Computed values

DFT (PBE) run on Nb4CN3 [P-3m1, No. 164] (remark: doubtful: it includes the strain energy of another functional's geometry) finished: formation energy per atom = -1.07 eV/atom
DFT (PBEsol) run on MnNbAs2 [P-3m1, No. 164], +2% biaxial strain in the (0001) plane finished: mean atomic volume = 16.1 A^3/atom
DFT (r2SCAN) run on fluorite-type LuH2, +1.5% biaxial strain in the (110) plane, other dimensions held finished: near-Fermi-level density of states (DOS, window half-width ≈ 0.2 eV) = 0.185 states/eV per atom, mean Fermi velocity ⟨vF⟩ = 7.605 10⁵ m/s, energy difference ΔE with respect to the unstrained lattice = 3.452 meV/atom, mean in-plane stress σ∥ (positive = tensile) = 3.433 GPa
PBE+D3(BJ) run on Ta2Mo2S5Se3 [Pm, No. 6], +0.5% biaxial strain in the (001) plane (remark: doubtful) finished: near-Fermi-level density of states (DOS, window half-width ≈ 0.4 eV) = 0.455 states/eV per atom
PET-OMat-S (machine-learned potential) run on Ge3Si [P3m1, No. 156] (remark: without LO-TO splitting) finished: highest Γ-point phonon frequency = 379 cm⁻¹
DFT (PBE) run on α-Sc, at 6 GPa (remark: without LO-TO splitting) finished: highest Γ-point phonon frequency = 256 cm⁻¹; vs experiment: Sc (P63/mmc) at ambient pressure: highest zone-centre phonon 230.5 cm⁻¹ (inelastic neutron scattering)
HSE06@PBE run on MgAg2SiTe4 [I-4] finished: calculated Eg^dir = 1.655 eV
DFT (r2SCAN) run on GeSiO4 [P2_1, No. 4], +1.5% uniaxial strain along [100], other dimensions held finished: calculated Eg^dir = 5.187 eV
DFT (PBE) run on YP [Fm-3m, No. 225] finished: near-Fermi-level density of states (DOS, window half-width ≈ 0.2 eV) = 0.105 states/eV per atom, Voigt–Reuss–Hill shear modulus = 59.61 GPa, polycrystalline Young's modulus (Hill) = 145.4 GPa, elastic stiffness c11 = 201.7 GPa, elastic stiffness c12 = 28.67 GPa, elastic stiffness c44 = 46.28 GPa
PBE+D3(BJ) run on CdI2-type HfSe2, -1% biaxial strain in the (0001) plane finished: a-axis lattice constant = 3.678 angstrom, cell length c = 6.101 angstrom, density = 7.816 g/cm3, average nearest-neighbor distance ⟨dNN⟩ = 2.659 angstrom, minimum first-shell coordination distance d_min of Hf = 2.659 angstrom, d_max from Hf to its first coordination shell = 2.659 angstrom; vs experiment: unstrained HfSe2 (P-3m1): a = 3.75, c = 6.16 Å (X-ray diffraction), density 7.46 g/cm³
DFT (PBEsol) run on Na6MnO4 [P6_3mc, No. 186] finished: net magnetization = 0.45 Bohr magnetons per atom
PBEsol+SOC run on Ru5NiGe3Si3 [Imm2, No. 44], +2.4% uniaxial strain along [010], other dimensions held finished: near-Fermi-level density of states (DOS, window half-width ≈ 0.4 eV) = 0.438 states/eV per atom
rSCAN run on BaPO3 [P2_1/c, No. 14], -1.5% uniaxial strain along [100] finished: mh* (harmonic average over directions) = 3.070 m₀
DFT (PBE) run on Ga2AlP2As [P3m1, No. 156], on the lattice of In2AlP2As finished: Voigt–Reuss–Hill shear modulus = 37.09 GPa, polycrystalline Young's modulus (Hill) = 80.14 GPa, elastic stiffness c11 = 85.47 GPa, elastic stiffness c12 = 8.56 GPa, elastic stiffness c13 = 2.79 GPa, elastic stiffness c33 = 87.39 GPa
HSE06@PBE run on ZnGeN2 [R-3m, No. 166] finished: calculated Eg^dir = 2.081 eV; vs experiment: ZnGeN2 (Pna21): band gap 3.2 eV
vdW-DF2 run on NaAgLi2H8N4 [C2, No. 5], +3.6% uniaxial strain along [001] finished: electron effective mass m* = 0.56 m₀